Calculated properties

rock-salt strontium monoxide (+1% biaxial strain in the (111) plane) was studied in GW (G₀W₀@PBE), where its calculated band gap equals 4.9 eV. Measurements on unstrained SrO (NaCl type, Fm-3m) find a band gap of 6.0 eV (approximate).

KBiS2 (potassium bismuth disulfide) in R-3m was studied in LDA, where its calculated smallest direct gap equals 1.650 eV. As measured, KBiS2 (alloy, Fm-3m) has a band gap of 1.23 eV (diffuse reflectance).

ordered Hf0.5Ti0.5Si2 in F222 was studied in r2SCAN, where its formation energy equals -0.5 eV per atom.

zinc-blende Sn0.5Ge0.5 was studied in GFN1-xTB (tight binding), where its volume equals 28 Å³ per atom.

In2AlP3 in I-4m2 was studied in PET-OMAD-S (machine-learned potential) (remark: without LO-TO splitting), where its highest zone-center phonon frequency equals 404 cm⁻¹.

ZnSe (zinc monoselenide) (+1.5% biaxial strain in the (001) plane, other dimensions held) was studied in AM05, where its mean electron effective mass equals 0.09 electron masses. Experiment gives unstrained ZnSe (F-43m) an electron mass of 0.16 m_e (zone-centre band edge, estimated for 0 K).

Within PBEsol, ordered Cd0.5Hg0.5S in R3m is found to have a bulk modulus of 61 GPa.

Within PET-OMAD-S (machine-learned potential), Heusler NbRu2Al (at 12 GPa) is found to have a shear modulus (Hill average) of 143.4 GPa, a Young's modulus (Hill average) of 367.9 GPa, an elastic constant C11 of 472.7 GPa, an elastic constant C12 of 188.0 GPa, an elastic constant C44 of 144.1 GPa and a Poisson's ratio (Hill average) of 0.283.

Within PBEsol, W2NbC3 in P-6m2 is found to have a formation energy of -0.2 eV per atom.

Within r2SCAN, C15 ScAl2 is found to have an electron-phonon coupling constant λ of 0.257 and an electrons' mean free path at 300 K of 9.502 nm.

Within EAM (force field), CuAl in P-6m2 (remark: doubtful: it relaxed to a cell whose proportions differ from the given one's by over 8%) is found to have a volume of 14 Å³ per atom. As measured, CuAl (C2/m) has a volume of 14.03 Å³/atom (diffraction).

Within PBEsol, MoVN2 in P-6m2 is found to have a calculated band gap of 0.0 eV.

Within PBE+D4, Al (aluminium) (-1.5% biaxial strain in the (001) plane) is found to have a resistivity times mean free path, ρλ (in the basal plane) of 5.236 10⁻¹⁶ Ω m² and a resistivity times mean free path, ρλ (along c) of 4.933 10⁻¹⁶ Ω m².

Within PET-OMAD-S (machine-learned potential), ordered Cd0.5Hg0.5Te in P-4m2 (remark: without LO-TO splitting) is found to have a highest zone-center phonon frequency of 146 cm⁻¹.

Within LAK, SrCa2NSb in P4/mmm is found to have a hole mass (harmonic mean over directions) of 0.212 m_e.

Within PBEsol, Heusler HfCu2Al is found to have an elastic constant C44 of 75.61 GPa, a Poisson's ratio (Hill average) of 0.333, a longitudinal speed of sound in a polycrystal of 4.797 km/s, a transverse speed of sound in a polycrystal of 2.399 km/s and an elastic Debye temperature of 329.1 K.

rock-salt tantalum(IV) carbide in Fm-3m (at 8 GPa) was studied in revTPSS, where its density of states within about 0.2 eV of the Fermi level equals 0.300 states/eV per atom and its mean Fermi velocity equals 10.03 10⁵ m/s.

Within LDA, Mo in Im-3m is found to have a bulk modulus of 292 GPa. Experiment gives it a bulk modulus of 272.5 GPa (300 K).

TiZr2N3 in I4/mmm was studied in LDA, where its volume equals 11 Å³ per atom.

GaAl2P2Sb in Cm (on the lattice of GaAl2P2As) was studied in PBEsol, where its mean distance to the nearest neighbour equals 2.348 Å and its mean distance from the Sb site to its 4 nearest neighbours equals 2.562 Å.

Within r2SCAN, L12 MgAg3 (-0.8% biaxial strain in the (001) plane) is found to have a resistivity times mean free path, ρλ (in the basal plane) of 8.760 10⁻¹⁶ Ω m², a resistivity times mean free path, ρλ (along c) of 8.451 10⁻¹⁶ Ω m² and a mean in-plane stress, positive in tension of -0.620 GPa.

SrPb in P4/mmm was studied in LDA (VWN), where its density of states within about 0.4 eV of the Fermi level equals 0.464 states/eV per atom.

TiNb2Al in P4/mmm was studied in PBEsol, where its density of states within about 0.2 eV of the Fermi level equals 1.023 states/eV per atom, its mean Fermi velocity equals 2.676 10⁵ m/s, its shear modulus (Hill average) equals 41.16 GPa, its Young's modulus (Hill average) equals 113.2 GPa, its elastic constant C11 equals 174.1 GPa and its elastic constant C12 equals 158.4 GPa.

Within PBEsol, ordered ZnSe0.5Te0.5 in P-4m2 (-3.6% biaxial strain in the (001) plane) is found to have a strain normal to the (001) plane of 4.157 %.

CdSe (cadmium(II) selenide) in P6_3/mmc was studied in PBEsol, where its bulk modulus equals 71 GPa. In experiments on CdSe (P63mc), the bulk modulus is 53 GPa.

Within PET-OMAD-S (machine-learned potential), body-centered cubic elemental sodium (at 6 GPa) is found to have a volume of 25 Å³ per atom. When Na (Im-3m) at ambient pressure is measured, the volume is 37.71 Å³/atom (5 K, diffraction).

LaRu2 in P6/mmm was studied in r2SCAN+SOC, where its volume equals 23 Å³ per atom. As measured, LaRu2 (Fd-3m) has a volume of 19.49 Å³/atom (diffraction).

ε-titanium(II) hydride (at 5 GPa) was studied in r2SCAN, where its volume equals 7 Å³ per atom. Measurements on TiH2 (I4/mmm) at ambient pressure find a volume of 7.25 Å³/atom (diffraction).

β-nickel monoaluminide (at 2.5 GPa) was studied in PET-OMAD-S (machine-learned potential) (remark: without LO-TO splitting), where its highest zone-center phonon frequency equals 307 cm⁻¹.

Ga2NP in Pmc2_1 was studied in PET-OMat-S (machine-learned potential), where its formation energy equals -0.3 eV per atom.

Within LDA, MgZnSe2 in P3m1 is found to have a volume of 23 Å³ per atom.

Within PBEsol, fluorite-type PtSn2 (+1.5% uniaxial strain along [111]) is found to have a resistivity times mean free path, ρλ (in the basal plane) of 13.90 10⁻¹⁶ Ω m², a resistivity times mean free path, ρλ (along c) of 13.39 10⁻¹⁶ Ω m², an energy relative to the unstrained cell of 1.224 meV/atom and a uniaxial stress, positive in tension of 1.117 GPa.